Ca4AsNSe (I4mm) | r²SCAN | CBM effective mass 0.42 m0
Th2NaCs3S6 (C2/m) | r2SCAN+rVV10 | theoretical smallest direct gap including spin–orbit coupling (SOC) 3.12 eV
Pt8Ce2P (Amm2) | r²SCAN | N(EF) with SOC 0.61 per eV per atom
TiCrTe4 (P2/m) | r2SCAN+rVV10 | distance between the nearest chromium and tellurium atoms 2.72 Å | distance between the nearest titanium and tellurium atoms 2.75 Å
Zn3LaP3 (P63/m) | r²SCAN | theoretical electronic band gap 0.78 eV [expt.: Zn3LaP3 (hexagonal ScAl3C3-type, P63/mmc): band gap = 0.4 eV (powder, UV-Vis diffuse reflectance)]
Y3SiSe2 (Immm) | r²SCAN | bulk modulus K 76 GPa
sodalite-type Al3Li4Si3O12Cl | r²SCAN | DOS effective mass md* of the conduction band 0.51 m0 | effective conduction band density of states (300 K) 9.1e+18 per cm³ | energy of the next conduction band above the lowest one 1.76 eV | hole effective mass mh* 36 m0 | effective hole mass for density of states calculations 29 m0 | effective density of states for holes at T = 300 K 3.9e+21 per cm³
NaCsSe3 (Cmc21) | r2SCAN+rVV10 | enthalpy of formation -0.89 eV per atom
LaCoPO (P4/nmm) | r²SCAN | optical absorption per unit volume of a small spherical particle in water between 400 and 700 nm 19 μm²/μm³ | optical absorption per unit volume of a small spherical particle in water between 700 and 1350 nm 7.4 μm²/μm³
Ir2Rh2FeY2B4 (Fmmm) | r²SCAN | unscreened Drude plasma energy 2.84 eV | minimum unscreened ħω_p over polarizations 2.69 eV | first (lowest) plasmon energy 17.81 eV | total solar absorptance of an opaque surface 47 % | VLT (10 nm film) 19 % | width of the photon-energy range with hyperbolic dispersion 0.00 eV
GaIrTiSc (P4mm) | r²SCAN | mean atomic volume 16.6 Å3/atom
AgTlGeBr4 (P21/m) | r2SCAN+rVV10 | absolute value of the nuclear quadrupole coupling constant of germanium 36.2 MHz | Ge NQR frequency ν_NQR (highest line) 5.97 MHz
AgSbS2 (Pnma) | r²SCAN | Pugh's ratio B/G 2.78 | longitudinal speed of sound 3.30 km s⁻¹ | vt 1.63 km s⁻¹ | mean sound speed 1.83 km s⁻¹ | T_Debye 189 K | minimum phonon thermal conductivity 0.44 W/(m·K)
AlZn4Pt3Sr2 (P-4m2) | r²SCAN | electronic DOS at the Fermi energy 0.40 per eV per atom
SrCaGa4O8 (Imm2) | r2SCAN shifted to the HSE06 gap | E_onset (direct absorption, α = 1/μm) 4.82 eV | theoretical blueshift of the absorption onset from the bandgap 0.07 eV | E_onset (direct absorption, α = 10/μm) 5.39 eV | direct optical absorption coefficient α at λ = 589 nm 0.00 per μm | ideal solar cell efficiency for a 0.5 μm thick absorber with direct absorption only 0.0 %
Ga6AgCu6 (Immm) | r²SCAN | electronic DOS at the Fermi energy 0.28 per eV per atom
Cu2KH3Se2O10 (C2/m) | r²SCAN | slope of Eg versus pressure -14.4 meV/GPa | theoretical ∂Eg/∂(ln V) 0.74 eV | theoretical derivative of the smallest direct gap with respect to ln V 0.63 eV | relative change in magnetic moment per unit volumetric strain, (dM/M)/(dV/V) 0.00 | hydrostatic bulk modulus 51.3 GPa
CaScTe2 (R-3m) | r2SCAN+rVV10 | interband ε2 at 0.5 eV 1.1 | interband ε2 at 0.75 eV 0.88 | interband ε2 at 1 eV 3.3 | interband ε2 at 1.25 eV 5.5 | interband ε2 at 1.5 eV 3.2 | interband ε2 at 2 eV 2.2
CuPt6Y (P4/mmm) | r²SCAN | average Bader volume of Y 11.9 Å3 | average Bader volume of Pt 17.4 Å3 | average Bader volume of Cu 10.2 Å3
Sr3Li4Sb4 (Immm) | r2SCAN+rVV10 | N(EF) with SOC 0.12 per eV per atom
Al5CuZr2 (Pbam) | r²SCAN | theoretical electronic band gap 0.00 eV
Ba5PtAs2O (Cmc21) | r2SCAN+rVV10 | As 4p orbital occupancy per atom 4.8 | centroid of the occupied As 4p PDOS (E_VBM = 0) -0.87 eV | O 2p orbital occupancy per atom 5.2 | centroid of the occupied O 2p PDOS (E_VBM = 0) -2.81 eV
GaPd3 (Cmcm) | r²SCAN | distance between the nearest palladium and gallium atoms 2.53 Å
dhcp Al (P63/mmc) | r²SCAN | plasma frequency 11.43 eV | rms band velocity at the Fermi level 15.2 ×10⁵ m/s | λ × ρ0 5.96 ×10⁻¹⁶ Ω m² | smallest principal plasma frequency 10.97 eV | maximum plasma frequency 12.30 eV | ρ0λ along the best axis 5.65 ×10⁻¹⁶ Ω m² [expt.: Al (Fm-3m): plasma energy = 14.76 eV (Drude parameter), product of resistivity and mean free path = 7.6 10⁻¹⁶ Ω m² (single crystal, by Fuchs' model, residual resistivity against thickness)]
Ca2ZnN (Cmcm) | r²SCAN | colour parameter L* 71 | a* value 0.00 | CIE b* 4 | C*ab 4
BiGeTe3 (P21/m) | HSE | theoretical band gap with SOC 0.00 eV
NaTcRhP2 (I-4m2) | r²SCAN | optical absorption per unit volume of a small spherical particle in water between 400 and 700 nm 16 μm²/μm³ | optical absorption per unit volume of a small spherical particle in water between 700 and 1350 nm 6.9 μm²/μm³
Ra2LiIO6 (Fm-3m) | r²SCAN | average Bader volume of Li 3.7 Å3 | average Bader volume of Ra 25.0 Å3 | average Bader volume of I 8.3 Å3 | average Bader volume of O 14.2 Å3
LaIrGeSi2 (I4mm) | r²SCAN | interband ε2 at 3 eV 17 | interband ε2 at 5 eV 9.5
YbPdAuSi2 (I-4m2) | r²SCAN | average Bader charge of Yb 1.51 e | average Bader charge of Pd -0.69 e | average Bader charge of Au -1.05 e | average Bader charge of Si 0.11 e
CuRh3Ba4 (Pmm2) | r²SCAN | distance between the nearest rhodium and copper atoms 2.46 Å | shortest Rh–Rh bond length 2.47 Å | distance between the nearest barium and rhodium atoms 3.04 Å | distance between the nearest barium and copper atoms 3.17 Å
V2CuBaNa2O8 (C2/c) | r2SCAN+U | spontaneous magnetization 0.062 T